Computed values

formula  space group  system  theory  remark  result  observed
rhombohedral Y2ScGaN4  R3m  -  MACE-MPA-0 (machine-learned potential)  -  elastic constant C44 80.51 GPa  -
rhombohedral PbSnSTe  R3m  +2.4% biaxial strain in the (0001) plane, other dimensions held  PET-OMat-S (machine-learned potential)  -  energy relative to the unstrained cell 9.111 meV/atom; mean in-plane stress, positive in tension 1.915 GPa  -
PbBe2Ge2  P4/nmm  +1.5% uniaxial strain along [100]  DFT-LDA  -  energy relative to the unstrained cell 1.136 meV/atom; uniaxial stress, positive in tension 1.105 GPa  -
orthorhombic Nb3C2  Pnma  -  r2SCAN meta-GGA  -  density of states within about 0.4 eV of the Fermi level 0.459 states/eV per atom  -
tetragonal aluminum antimonide  P4/mmm  -  DFT (PBEsol)  doubtful  density of states within about 0.2 eV of the Fermi level 0.489 states/eV per atom; mean Fermi velocity 9.347 10⁵ m/s  -
monoclinic ZrSi5N8  Pm  -  CHGNet 0.3.0 (machine-learned potential)  -  volume 11.8 Å³/atom  -
cubic PtNiSi  F-43m  -  DFT (PBEsol)  -  formation energy -0.22 eV/atom  -
orthorhombic magnesium silicon arsenide  Pna2_1  -  DFT (PBE)  -  calculated band gap 1.38 eV  MgSiAs2 (I-42d): band gap 1.83 eV
high cristobalite (silicon dioxide)  -  +2.4% uniaxial strain along [001], other dimensions held  PBE+D3(BJ)  -  calculated smallest direct gap 5.832 eV  unstrained SiO2 (P42/mnm): optical gap 8.75 eV (single crystal, 290 K, optical absorption threshold)
rhombohedral ordered Mg0.5Zn0.5O  R3m  -  rigid-ion Morse (force field)  -  volume 11.9 Å³/atom  -
orthorhombic Sn2CSi5  Cmm2  -2.25% uniaxial strain along [010]  revPBE+D3(BJ)  -  volume 19.5 Å³/atom  -
orthorhombic ordered Pd2Ge0.75Si0.25  Pmm2  -  MACE-MPA-0 (machine-learned potential)  without LO-TO splitting  highest zone-center phonon 310 cm-1  -